DFT results

r2SCAN meta-GGA gives 2H-TaS2 a Néel temperature of 156 K, a magnetic transition temperature from mean-field theory (MFT) of 287 K, a Weiss temperature θ_W of 66 K, a width of the magnon spectrum of 227 meV and a maximum spin-wave velocity of 32 km s⁻¹.
r2SCAN meta-GGA predicts that Fe2WO6 [Pnnm] has a Néel temperature of 387 K, a magnetic transition temperature from mean-field theory (MFT) of 576 K, a Weiss temperature θ_W of -596 K, a width of the magnon spectrum of 63 meV, a maximum spin-wave velocity of 24 km s⁻¹ and a minimum spin-wave velocity of 14 km s⁻¹.
r²SCAN+U predicts that CaV4O10 [Pmm2] has a Néel temperature of 5.8 K.
r2SCAN meta-GGA predicts that orthorhombic Zr3Ti2Co3 [Cmcm] has a Néel temperature of 88 K.
r2SCAN meta-GGA gives Sr3Rh2O9 [R-3c] a Néel temperature of 118 K, a magnetic transition temperature from mean-field theory (MFT) of 312 K, a Weiss temperature θ_W of -312 K, a width of the magnon spectrum of 50 meV, a maximum spin-wave velocity of 23 km s⁻¹ and a minimum spin-wave velocity of 14 km s⁻¹.
r²SCAN+rVV10 predicts that orthorhombic Ba2MnGaS5 [Cmc2_1] has a Néel temperature of 28 K, a magnetic transition temperature from mean-field theory (MFT) of 82 K, a Weiss temperature θ_W of 72 K and a maximum spin-wave velocity of 1.2 km s⁻¹.
r2SCAN meta-GGA gives monoclinic Li4GaCr3O8 [P2/m] a Néel temperature of 62 K, a magnetic transition temperature from mean-field theory (MFT) of 158 K and a minimum spin-wave velocity of 1.5 km s⁻¹.
r2SCAN meta-GGA predicts that rhombohedral Sc4CoNi2Cu [R-3m] has a Néel temperature of 353 K, a magnetic transition temperature from mean-field theory (MFT) of 384 K, a Weiss temperature θ_W of -52 K and a width of the magnon spectrum of 318 meV.
r2SCAN meta-GGA gives orthorhombic TaSe2 [Fmm2] a Néel temperature of 99 K, a magnetic transition temperature from mean-field theory (MFT) of 249 K, a Weiss temperature θ_W of 93 K and a width of the magnon spectrum of 216 meV.
As measured, EuMg2Sb2 (P-3m1) has a Néel temperature of 8 K (by heat capacity, on a single crystal) and a Curie-Weiss temperature of 3.9 K (from the magnetic susceptibility, on a single crystal). r²SCAN+U gives trigonal EuMg2Sb2 [P-3m1] a Néel temperature of 5.4 K, a magnetic transition temperature from mean-field theory (MFT) of 6.5 K, a Weiss temperature θ_W of 1.6 K and a width of the magnon spectrum of 0.68 meV.
r2SCAN meta-GGA gives V6FeRu [Pm-3] a Néel temperature of 183 K and a magnetic transition temperature from mean-field theory (MFT) of 284 K.
r²SCAN+U+rVV10 predicts that triclinic LiMnH4P4O14 [P-1] has a Néel temperature of 0.87 K.